Simulation summary

## BiSbS3, sheet
HSE06@PBE results
theoretical band gap: 1.40 eV

## α-PbO2-type GeO2 (Pbcn)
PBEsol results
crystal density: 6.271 g cm⁻³
avg. NN distance r_NN: 1.875 Å
lattice parameter a: 4.326 Å
cell length b: 5.346 Å
length of lattice vector c: 4.792 Å
mean distance between the germanium site and the 6 closest atoms: 1.902 Å
expt.: GeO2 (phase not stated): density 4.228 g/cm³ (298 K)

## 6H-SiC (P6_3mc), +4.5% biaxial strain in the (0001) plane, other dimensions held
PBEsol results
electron effective mass: 0.40 m₀
expt.: unstrained SiC (6H, P63mc): electron mass 0.61 m_e

## rhombohedral Rb2Sn2O3 (rubidium tin oxide) (R-3m), -0.5% biaxial strain in the (0001) plane
PBE results
cell volume per atom: 24.4 A^3/atom
expt.: unstrained Rb2Sn2O3 (R-3m): volume 23.07 Å³/atom (diffraction)

## zinc-blende GaSb (F-43m), +1% uniaxial strain along [110]
PBE results
cell volume per atom: 30.2 A^3/atom

## orthorhombic RuPd2Pt3Si3 (ruthenium palladium platinum silicide) (Amm2)
revTPSS results
DOS within ~0.2 eV of E_F: 0.448 states/eV per atom

## tetragonal Ba4 O12 Sb1 Sc1 Ta2 (P4/mmm)
r2SCAN results
theoretical band gap: 0.00 eV

## monoclinic S1 Se2 (C2), -3% biaxial strain in the (001) plane, other dimensions held
PBE+D3(BJ) results
remark: doubtful
average electronic part of the relative permittivity: 16.34
long-wavelength index of refraction (isotropic average): 4.042

## AuSbW2O8 (P2)
HSE06@PBE results
theoretical band gap: 2.37 eV

## orthorhombic intermetallic Ag3Cu2NiSn2 (Pmm2), -0.75% biaxial strain in the (001) plane
PBEsol results
DOS within ~0.2 eV of E_F: 0.338 states/eV per atom
E(ε) − E(0): 0.840 meV per atom
mean in-plane stress σ_∥ (positive = tensile): -1.087 GPa

## monoclinic Al1 B1 Ga2 Sb4 (Cm)
MACE-MPA-0 (machine-learned potential) results
remark: without LO-TO splitting
top zone-centre optical mode: 421 cm⁻¹

## alpha-quartz SiO2 (P3_221), +1.2% biaxial strain in the (10-10) plane
non-SCC DFTB (tight binding) results
cell volume per atom: 12.6 A^3/atom
expt.: unstrained SiO2 (P3221): volume 12.55 Å³/atom (diffraction)

## PtPd (P4/mmm), on the lattice of PtAu
PET-OMAD-S (machine-learned potential) results
Hill shear modulus: 35.80 GPa
aggregate Young's modulus Y (VRH): 100.1 GPa
elastic constant C11: 244.2 GPa
elastic constant C12: 110.3 GPa
elastic constant C13: 141.5 GPa
elastic constant C33: 194.2 GPa

## monoclinic HfTiO4 (hafnium titanium oxide) (C2/m), C2/m order with 75% unlike pairs
HSE06 results
remark: doubtful: it includes the strain energy of another functional's geometry
energy relative to the C2/m ordering with 25% unlike pairs: -21.13 meV per atom

## rhombohedral MgZnO2 (magnesium zinc oxide) (R-3m), -0.8% biaxial strain in the (0001) plane
rigid-ion Morse (force field) results
E(ε) − E(0): 1.411 meV per atom
mean in-plane stress σ_∥ (positive = tensile): -3.074 GPa

## cubic Cu2O (copper oxide) (Pn-3m)
PBEsol results
theoretical band gap: 0.55 eV
expt.: band gap 2.0 eV (bulk)

## GeZnO2 (R-3m)
PBE results
ΔH_f: -0.93 eV atom⁻¹

## orthorhombic Cd4 S1 Se3 (Pmm2)
LDA results
remark: doubtful
DOS within ~0.2 eV of E_F: 0.083 states/eV per atom

## rhombohedral Li1 Nb1 O6 Te1 (R3)
PBE results
remark: doubtful
length of lattice vector c: 13.60 Å

## monoclinic Al3 Ga1 Sc2 Si4 Ta2 (C2)
PBE results
DOS within ~0.4 eV of E_F: 0.654 states/eV per atom

## Ta6AgAl (Pm-3), +0.75% biaxial strain in the (001) plane
EAM (force field) results
E(ε) − E(0): 1.996 meV per atom
mean in-plane stress σ_∥ (positive = tensile): 2.268 GPa

## hexagonal Ga2 Se1 Te1 (P6_3mc)
PET-OMAD-S+D3(BJ) (machine-learned potential) results
cell volume per atom: 25.4 A^3/atom

## wurtzite GaAs (P63mc)
LDA results
bulk modulus K: 76 GPa
expt.: GaAs (cubic, F-43m): bulk modulus 75 GPa

## orthorhombic Al4 P1 Sb3 (Pmm2), +2% biaxial strain in the (001) plane, other dimensions held
revPBE+D3 results
electron effective mass: 0.17 m₀

## cubic intermetallic AuBi3 (Fm-3m)
PBEsol results
remark: doubtful
DOS within ~0.2 eV of E_F: 0.666 states/eV per atom
avg. Fermi velocity v_F: 7.391 10⁵ m/s

## rhombohedral CuInO2 (copper indium oxide) (R3m)
SevenNet-0 (machine-learned potential) results
ΔH_f: -0.92 eV atom⁻¹

## α-BeSO4, at 6 GPa
PBE results
relative change in volume ΔV/V_0: -14.03 %

## hexagonal intermetallic CaMg14Nb (P-6m2)
r2SCAN+D3(BJ) results
DOS within ~0.4 eV of E_F: 0.560 states/eV per atom

## orthorhombic TaMo2ReS8 (tantalum molybdenum rhenium sulfide) (Pmm2), -0.5% biaxial strain in the (010) plane
vdW-DF-C09 results
DOS within ~0.4 eV of E_F: 0.376 states/eV per atom

## hexagonal Al1 Bi1 C2 Ti4 (P-6m2)
PBE results
remark: doubtful: it includes the strain energy of another functional's geometry
ΔH_f: -0.62 eV atom⁻¹

## orthorhombic intermetallic MnFeCo2Ni4 (Pmm2), +2.4% uniaxial strain along [001]
MACE-MPA-0 (machine-learned potential) results
cell volume per atom: 11.5 A^3/atom

## cubic Cr4Ir7Si6 (chromium iridium silicide) (Im-3m)
PBE results
maximum site-projected spin moment: 2.980 μB